TaMo3N2 (C2/m) by DFT-PBE => average volume per atom 12.5 Å^3/atom
Cd1 Pb5 Te6 (C2/m), +4.5% strain applied along the [010] axis by DFT-PBE => minimum optical phonon frequency ω$_{min}$ at the Γ point (imaginary modes negative) -31.04 cm⁻¹
Co1 Fe1 Mn1 Ni5 (Pmm2) by BLYP => calculated band-gap energy 0.00 eV
As2 Ba1 Ni1 Pd1 (I-4m2), (110) in-plane biaxial strain of +1%, no out-of-plane cell relaxation by vdW-DF => DOS within ~0.2 eV of E$_F$ 0.776 states/eV per atom, strain-induced change in total energy 1.789 meV per atom, average in-plane stress (σ$_{xx}$ + σ$_{yy}$)/2 (tensile > 0) 1.036 GPa
Br5 Cl3 Hf1 Ti1 (P1) by HSEsol => calculated band-gap energy 2.76 eV
Ge3 Si7 Sn4 (R3m) by DFT-PBE (remark: doubtful) => DOS within ~0.4 eV of E$_F$ 0.119 states/eV per atom
Al5 In1 Sb6 (P31m), (10-10) in-plane biaxial strain of +2.4%, no out-of-plane cell relaxation by GLLB-SC => calculated min. direct gap 1.255 eV
Ba1 Fe2 P2 (I4/mmm), external pressure of 2.5 GPa by DFT-PBEsol => DOS within ~0.2 eV of E$_F$ 0.490 states/eV per atom
2H delafossite CuInO$_2$ by r2SCAN+rVV10 => calculated min. direct gap 0.956 eV
O6 Pb1 Sn1 Ti2 (P4/mmm) by DFT-PBEsol => directionally averaged hole effective mass (harmonic mean) 0.340 mₑ
NbWS2Se2 (P3m1), +3% biaxial strain in the (0001) plane by PBE+D3(BJ) => calculated band-gap energy 0.00 eV
Br6 P1 Tl3 (Fm-3m) by PET-OMat-S (machine-learned potential) => average volume per atom 36.1 Å^3/atom
ilmenite (TiFeO$_3$), (0001) plane strained biaxially by +2.4% by DFT-PBE => a-axis lattice constant 5.206 angstrom, lattice constant c 13.77 angstrom, ρ 4.677 g/cc, average nearest-neighbor distance ⟨d$_{NN}$⟩ 1.955 angstrom, minimum first-shell distance around O 1.923 angstrom, first-shell O bond distance (max.) 2.183 angstrom [lab value: unstrained TiFeO3 (R-3): density = 4.75 g/cm³ (298 K); unstrained TiFeO3 (ilmenite, R-3): a = 5.082, c = 14.027 Å]
BaMnWHfO6 (F-43m) by DFT-PBE (remark: doubtful: it includes the strain energy of another functional's geometry) => E$_f$ -1.95 eV per atom
N8 Si5 Ti1 (I-4) by GFN1-xTB (tight binding) (remark: without LO-TO splitting) => maximum zone-center phonon frequency (no LO-TO splitting) 796 cm⁻¹
zincblende InSb by DFT-r2SCAN (remark: without LO-TO splitting) => maximum zone-center phonon frequency (no LO-TO splitting) 174 cm⁻¹ [lab value: highest zone-centre phonon = 180 cm⁻¹ (zinc blende, Raman spectroscopy)]
O4 Si1 Ti1 (P2) by DFT (LDA) (remark: doubtful) => directionally averaged hole effective mass (harmonic mean) 2.109 mₑ
MgSn5O6 (P4mm) by r2SCAN+D3(BJ) => a-axis lattice constant 3.820 angstrom, lattice constant c 14.22 angstrom, ρ 5.713 g/cc, average nearest-neighbor distance ⟨d$_{NN}$⟩ 2.154 angstrom
cubic Mg$_2$Ge by DFT-PBEsol => bulk modulus K 53 GPa [lab value: bulk modulus = 54.6 GPa (Voigt average from measured stiffnesses)]
Cd2 Hg2 S3 Te1 (P3m1) by PET-OMat-S (machine-learned potential) => elastic constant C$_{44}$ 11.96 GPa
Cr1 O2 Pt1 (C2/m), (010) plane strained biaxially by +2% by DFT-PBEsol (remark: doubtful: the average over energy may be far from the value at the Fermi level itself, and can even change the other way) => DOS within ~0.4 eV of E$_F$ 0.217 states/eV per atom
Ag1 Li1 Nb2 O6 (R32) by GLLB-SC => calculated band-gap energy 3.46 eV
Hg1 Se4 Zn3 (Pm), (010) plane strained biaxially by -0.5% by Stillinger-Weber (force field) => strain-induced change in total energy 0.401 meV per atom, average in-plane stress (σ$_{xx}$ + σ$_{yy}$)/2 (tensile > 0) -0.543 GPa
La1 Na1 O6 Ti2 (I-42m) by DFT-PBE => average volume per atom 11.8 Å^3/atom